Computed values

Compound  Symmetry  System  Functional  Remark  Result  expt.
Ni2SiO4 spinel  -  point defect Ge_Si, 1-in-4 replacement  DFT (PBEsol)  -  lattice parameter a 8.066 Å; ⟨d⟩ from the doped site to its 4 NNs 1.790 Å; volume change per atom 1.686 %  -
ordered In0.4Ga0.6As  C2  -  DFT (PBEsol)  -  lattice parameter a 13.03 Å; cell length b 5.846 Å; lattice constant c 9.218 Å; D_calc 5.423 g/cm³; nearest-neighbor distance averaged over all atoms 2.498 Å; angle between the a and c axes of the conventional cell 134.8 degrees  -
MoSSe  -  sheet  DFT (r2SCAN)  -  lattice parameter a 3.251 Å; cell length b 5.625 Å; distance between the outermost atomic planes 3.345 Å  -
δ-Al3Ni2  -  -  DFT (PBE)  -  lattice parameter a 4.031 Å; lattice constant c 4.930 Å  a = 4.04, c = 4.9 Å (D5_13 type)
ordered In0.5Ga0.5N  R-3m  -  DFT (PBE)  -  lattice parameter a 3.175 Å; lattice constant c 15.63 Å; D_calc 7.761 g/cm³; nearest-neighbor distance averaged over all atoms 2.215 Å; separation of the closest pair of atoms 2.179 Å  -
hcp Co  P6_3/mmc  point defect Ni_Co, 1-in-36 replacement  DFT (PBEsol)  -  lattice parameter a 2.459 Å; lattice constant c 3.968 Å; ⟨d⟩ from the doped site to its 12 NNs 2.450 Å; volume change per atom 0.036 %  -
tetragonal NaBH4  P4_2/nmc  -  DFT (PBEsol)  doubtful  lattice parameter a 4.275 Å; lattice constant c 5.817 Å  a = 4.354, c = 5.907 Å (tetragonal, 78 K, body-centred cell, X-ray diffraction)
In3PSb2  P3m1  -  DFT (PBEsol)  -  lattice parameter a 4.459 Å; lattice constant c 10.96 Å; D_calc 5.447 g/cm³; nearest-neighbor distance averaged over all atoms 2.682 Å; separation of the closest pair of atoms 2.550 Å  -
ordered WGe0.75Si1.25  Amm2  point defect Mo_W (next to 2 Ge and 8 Si), Mo doping level: 25%  DFT (PBEsol)  -  lattice parameter a 9.168 Å; cell length b 4.588 Å; lattice constant c 7.967 Å; ⟨d⟩ from the doped site to its 10 NNs 2.641 Å; volume change per atom -0.135 %  -
LiAlBr4  Cmmm  -  DFT (PBEsol)  -  lattice parameter a 8.386 Å; cell length b 9.595 Å; lattice constant c 3.731 Å  -
AlBN2  Pmc2_1  point defect Hg_Al, Hg doping level: 12.5%  DFT (PBEsol)  -  lattice parameter a 2.802 Å; cell length b 5.116 Å; lattice constant c 4.626 Å; ⟨d⟩ from the doped site to its 4 NNs 2.134 Å; volume change per atom 2.944 %  -
ZnGeN2  R-3m  -  DFT (PBE)  -  lattice parameter a 2.991 Å; lattice constant c 15.28 Å; D_calc 6.987 g/cm³; nearest-neighbor distance averaged over all atoms 2.102 Å; separation of the closest pair of atoms 2.054 Å  -
Hf2SiGeO8  Immm  -  DFT (PBEsol)  -  lattice parameter a 5.995 Å; cell length b 6.417 Å; lattice constant c 6.549 Å; D_calc 7.720 g/cm³; nearest-neighbor distance averaged over all atoms 1.869 Å; mean Hf–neighbor distance (6 nearest neighbors) 2.052 Å  -
tetragonal GeO2  -  point defect In_Ge, 1-in-8 replacement  DFT (PBEsol)  -  lattice parameter a 4.503 Å; lattice constant c 2.935 Å; ⟨d⟩ from the doped site to its 6 NNs 2.082 Å; volume change per atom 5.238 %  -
Cs2PtF6  Fm-3m  point defect O_F, O doping level: 4.17%  DFT (PBEsol)  -  lattice parameter a 8.973 Å; average distance from the impurity site to its closest neighbour 1.858 Å; volume change per atom 0.138 %  -
ZnSnO3  R32  point defect Al_Sn, 1-in-8 replacement  DFT (PBE)  -  lattice parameter a 5.306 Å; lattice constant c 14.31 Å; ⟨d⟩ from the doped site to its 6 NNs 1.971 Å; volume change per atom -2.258 %  -
Mo3C2P  R32  point defect Se_C, 1-in-8 replacement  DFT (PBE)  -  lattice parameter a 5.343 Å; lattice constant c 8.997 Å; ⟨d⟩ from the doped site to its 6 NNs 2.464 Å; volume change per atom 4.212 %  -
cubic MnZrF6  -  point defect Sc_Zr, 1-in-4 replacement  DFT (PBEsol)  -  lattice parameter a 8.114 Å; ⟨d⟩ from the doped site to its 6 NNs 2.054 Å; volume change per atom -3.518 %  -
2H-Si0.5Ge0.5  -  -  DFT (PBE)  -  lattice parameter a 3.941 Å; lattice constant c 6.508 Å; D_calc 3.820 g/cm³; nearest-neighbor distance averaged over all atoms 2.418 Å; minimum interatomic distance excluding H atoms 2.418 Å  -
Sn2GeSe6  P-31m  -  r²SCAN+D3(BJ)  -  lattice parameter a 6.497 Å; lattice constant c 6.216 Å; D_calc 5.728 g/cm³; nearest-neighbor distance averaged over all atoms 2.607 Å; mean interlayer distance 6.216 Å  -
SnSi4C5  R3m  N substituting for C (site 3 of 5), 1 in 20  DFT (LDA)  -  lattice parameter a 3.159 Å; lattice constant c 38.96 Å; ⟨d⟩ from the doped site to its 3 NNs 1.932 Å; volume change per atom -0.148 %  -
W4Ag  Fmmm  -  DFT (PBE)  -  lattice parameter a 3.179 Å; cell length b 4.471 Å; lattice constant c 23.10 Å; D_calc 17.05 g/cm³; nearest-neighbor distance averaged over all atoms 2.735 Å; separation of the closest pair of atoms 2.732 Å  -
rock-salt CdS  Fm-3m  -  DFT (r2SCAN)  -  lattice parameter a 5.463 Å  a = 5.464 Å (powder)
ordered Cd0.25Zn0.75O  Pm  -  DFT (PBEsol)  -  lattice parameter a 5.359 Å; cell length b 3.293 Å; lattice constant c 5.793 Å  -
AuAlC2N4  C2/m  point defect B_C, B doping level: 16.7%  DFT (PBE)  -  lattice parameter a 9.842 Å; cell length b 3.124 Å; lattice constant c 6.331 Å; ⟨d⟩ from the doped site to its 2 NNs 1.343 Å; volume change per atom -1.479 %  -
GaAlSe3  R32  -  DFT (PBE)  -  lattice parameter a 6.528 Å; lattice constant c 17.65 Å; D_calc 5.104 g/cm³; nearest-neighbor distance averaged over all atoms 2.560 Å; mean Ga–neighbor distance (6 nearest neighbors) 2.635 Å  -
ordered In0.25Ga0.75N  P6_3mc  -  DFT (PBE)  -  lattice parameter a 6.619 Å; lattice constant c 5.379 Å  -
KCuTiN2  P-4m2  point defect Sr_K, Sr doping level: 16.7%  DFT (PBEsol)  -  lattice parameter a 3.557 Å; lattice constant c 6.026 Å; ⟨d⟩ from the doped site to its 6 NNs 2.758 Å; volume change per atom -1.388 %  -
AlCu2GaO4  P-3m1  point defect Hg_Ga, 1-in-4 replacement  DFT (PBEsol)  -  lattice parameter a 2.973 Å; lattice constant c 11.40 Å; ⟨d⟩ from the doped site to its 6 NNs 2.206 Å; volume change per atom 4.597 %  -
TiGeSi  C2/c  -  DFT (PBE)  -  lattice parameter a 4.934 Å; cell length b 8.476 Å; lattice constant c 4.997 Å; D_calc 5.422 g/cm³; nearest-neighbor distance averaged over all atoms 2.590 Å; angle between the a and c axes of the conventional cell 119.4 degrees  -
Ba2ZnSb2  C2/c  point defect Au_Zn, 1-in-6 replacement  DFT (PBEsol)  -  lattice parameter a 9.926 Å; cell length b 14.09 Å; lattice constant c 6.928 Å; ⟨d⟩ from the doped site to its 4 NNs 2.824 Å; volume change per atom 0.307 %  -
FeOCl  P2/c  point defect Mn_Fe, 1-in-12 replacement  rev-vdW-DF2  -  lattice parameter a 3.342 Å; cell length b 7.788 Å; lattice constant c 4.917 Å; ⟨d⟩ from the doped site to its 2 NNs 1.877 Å; volume change per atom -0.142 %  -